{"compound": "Nb4W2CoNi", "space_group": "R-3m", "system": "+1% (0001) biaxial strain", "method": "LDA", "V/N [Å³ per atom]": 15.2}
{"compound": "HfSeCl2", "space_group": "R3m", "method": "HSE06", "V/N [Å³ per atom]": 20.2}
{"compound": "Ti5FeZn4", "space_group": "P4/mmm", "method": "PBEsol", "V/N [Å³ per atom]": 14.4}
{"compound": "SnVF5", "space_group": "Immm", "system": "magnetic ordering: ferromagnetic", "method": "r2SCAN", "V/N [Å³ per atom]": 16.3}
{"compound": "Li2BeSn", "space_group": "F-43m", "method": "SevenNet-0 (machine-learned potential)", "V/N [Å³ per atom]": 14.8}
{"compound": "In2Al5As4Sb3", "space_group": "R3m", "system": "-0.75% axial strain in the [0001] direction", "method": "PBEsol", "V/N [Å³ per atom]": 26.9}
{"compound": "Cu2GeTe3", "space_group": "Imm2", "system": "at 2 GPa", "method": "WC", "V/N [Å³ per atom]": 26.3}
{"compound": "alpha2-Ti3Al", "system": "+1% (11-20) biaxial strain", "experiment": "unstrained Ti3Al (P63/mmc): volume = 16.72 Å³/atom (300 K, diffraction)", "method": "r2SCAN+D3(BJ)-ATM", "V/N [Å³ per atom]": 16.5}
{"compound": "CrGa12", "space_group": "Im-3", "method": "SevenNet-l3i5 (machine-learned potential)", "V/N [Å³ per atom]": 17.6}
{"compound": "Nb3Ru6AlNi2", "space_group": "Immm", "method": "HSE06", "V/N [Å³ per atom]": 14.0}
{"compound": "RbNa2Bi", "space_group": "Pmmn", "method": "r2SCAN", "V/N [Å³ per atom]": 38.6}
{"compound": "Sc3Sb2Te", "space_group": "C2/c", "method": "MACE-MPA-0 (machine-learned potential)", "V/N [Å³ per atom]": 25.7}
{"compound": "Zn6S2Te3Se", "space_group": "P1", "system": "at 2 GPa", "method": "r2SCAN", "V/N [Å³ per atom]": 23.5}
{"compound": "TaNb2SiC4", "space_group": "P3m1", "system": "P3m1 ordering, 40% unlike pairs", "method": "SevenNet-l3i5 (machine-learned potential)", "V/N [Å³ per atom]": 13.4}
{"compound": "Al3BP4", "space_group": "Amm2", "method": "GFN1-xTB (tight binding)", "V/N [Å³ per atom]": 19.1}
{"compound": "YC12", "space_group": "Fm-3m", "method": "PBEsol", "V/N [Å³ per atom]": 7.0}
{"compound": "tetragonal CsAuBr3 perovskite", "space_group": "I4/mmm", "system": "-2.4% (001) biaxial strain", "method": "revTPSS", "V/N [Å³ per atom]": 33.6}
{"compound": "Cu2SrSnSe4", "space_group": "I-42m", "system": "at 2 GPa", "method": "MS1", "V/N [Å³ per atom]": 24.0}
{"compound": "AlYAu2", "space_group": "Fm-3m", "method": "OFR2", "V/N [Å³ per atom]": 19.2}
{"compound": "SnS2", "space_group": "R-3m", "method": "SevenNet-l3i5+D3(BJ) (machine-learned potential)", "V/N [Å³ per atom]": 22.8}
{"compound": "Ni3AgSn2Sb", "space_group": "Cm", "system": "+1.5% (100) biaxial strain", "method": "HSE06", "V/N [Å³ per atom]": 17.4}
{"compound": "PtZnPb2O6", "space_group": "R3", "system": "R3 ordering, 74% unlike pairs", "method": "PBEsol", "V/N [Å³ per atom]": 15.0}
{"compound": "PuRuB4", "space_group": "Cmmm", "system": "+1% axial strain in the [010] direction", "method": "PBEsol", "remark": "not the ground state", "V/N [Å³ per atom]": 10.0}
{"compound": "In2AlAsSb2", "space_group": "F222", "system": "+3% axial strain in the [001] direction", "method": "PBEsol", "V/N [Å³ per atom]": 24.4}